First-principles data

* PdSi2P3 [Imm2, #44]: PBEsol (remark: without LO-TO splitting) highest phonon wavenumber at q = 0 (without LO–TO splitting) 516 cm-1
* CsHgInBr6 [P312, #149]: PBEsol (remark: without LO-TO splitting) highest phonon wavenumber at q = 0 (without LO–TO splitting) 181 cm-1
* cubic InN: AM05 (remark: without LO-TO splitting) highest phonon wavenumber at q = 0 (without LO–TO splitting) 450 cm-1 [observed: InN (F-43m): highest zone-centre phonon 457 cm⁻¹ (film, Raman scattering)]
* kyawthuite (SbBiO4) [C2/c, #15]: PBEsol (remark: without LO-TO splitting) highest phonon wavenumber at q = 0 (without LO–TO splitting) 653 cm-1 [observed: highest zone-centre phonon 783 cm⁻¹ (powder, Raman)]
* La2HfO5 [C2/c]: r2SCAN (remark: without LO-TO splitting) highest phonon wavenumber at q = 0 (without LO–TO splitting) 728 cm-1
* zinc-blende CoN, -4.5% axial strain in the [110] direction: PBEsol (remark: without LO-TO splitting) highest phonon wavenumber at q = 0 (without LO–TO splitting) 656 cm-1
* TaRuCo [P63/mmc, #194], under 9 GPa pressure: PBEsol (remark: without LO-TO splitting) highest phonon wavenumber at q = 0 (without LO–TO splitting) 286 cm-1
* VRhSb [F-43m, #216], under 5 GPa pressure: PBEsol (remark: without LO-TO splitting) highest phonon wavenumber at q = 0 (without LO–TO splitting) 240 cm-1
* Ba4SiGeS4Se4 [Pm], -1.5% uniaxial strain along [010]: r2SCAN (remark: without LO-TO splitting) highest phonon wavenumber at q = 0 (without LO–TO splitting) 524 cm-1
* NbBS [R-3m, #166]: rVV10 (remark: without LO-TO splitting) highest phonon wavenumber at q = 0 (without LO–TO splitting) 670 cm-1
* SbGa3P4 [P3m1, #156]: LDA (remark: without LO-TO splitting) highest phonon wavenumber at q = 0 (without LO–TO splitting) 374 cm-1
* MoHf2C3 [P3m1]: PET-OMat-S (machine-learned potential) (remark: without LO-TO splitting) highest phonon wavenumber at q = 0 (without LO–TO splitting) 652 cm-1